| Crystal | Symmetry | System | Method | Remark | Result | experiment |
|---|---|---|---|---|---|---|
| RbNiPF6 | P3 | - | PBEsol | without LO-TO splitting | ω_max(Γ) 792 1/cm | - |
| Cd2SnO4 | Pbam | +1.5% uniaxial strain along [001] | PET-MAD-S 1.6+D3(BJ) (machine-learned potential) | - | ΔE vs. the undeformed cell 1.803 meV per atom; uniaxial stress (+ tensile, − compressive) 3.059 GPa | - |
| CaZr₂TeO₈ | Cmmm, orthorhombic | -3% isotropic strain within the (001) plane | SevenNet-l3i5+D3(BJ) (machine-learned potential) | - | lowest zone-center optical phonon frequency (negative if imaginary) -34.21 1/cm | - |
| CsRbSbF5 | Amm2 | - | PBEsol | doubtful | hole effective mass mh* harmonically averaged over directions 7.780 m₀ | - |
| Mg₄BeCdTe₆ | Cm, monoclinic | - | PBEsol | - | longitudinal wave velocity of the polycrystalline aggregate 3.671 km/s; polycrystalline shear wave velocity 1.795 km/s; ΘD (elastic) 190.5 K | - |
| hexagonal GaS | - | - | rVV10 | - | computed bandgap 1.1 eV | band gap = 2.52 eV (layered hexagonal, photoconductivity spectroscopy) |
| K₂SnHfSe₄ | P2/m, monoclinic | - | SOGGA | - | polycrystalline shear modulus in the Voigt-Reuss-Hill approximation 24.50 GPa; modulus of elasticity (Hill average) 60.66 GPa; ν (Hill average) 0.238; longitudinal wave velocity of the polycrystalline aggregate 3.662 km/s; polycrystalline shear wave velocity 2.147 km/s; ΘD (elastic) 236.2 K | - |
| ZrTiMoLi | F4̄3m, cubic | - | r2SCAN | - | electron-phonon coupling strength λ 0.513; average distance an electron travels between collisions at 300 K 4.497 nm | - |
| ZnCdTe₂ | Cm, monoclinic | - | r2SCAN | - | enthalpy of formation -0.6 eV per atom | - |
| CaPd₂Ga₃ | P6/mmm, hexagonal | - | PET-OMAD-S (machine-learned potential) | without LO-TO splitting | ω_max(Γ) 251 1/cm | - |
| Ba2CaSbBr2Cl | P4/mmm | - | PET-OMAD-S (machine-learned potential) | - | c44 9.08 GPa; ν (Hill average) 0.269; longitudinal wave velocity of the polycrystalline aggregate 3.488 km/s; polycrystalline shear wave velocity 1.961 km/s; ΘD (elastic) 191.9 K | - |
| Ti₂VCu | P4₂/mmc, tetragonal | - | r2SCAN | - | average volume per atom 14 Å^3/atom | - |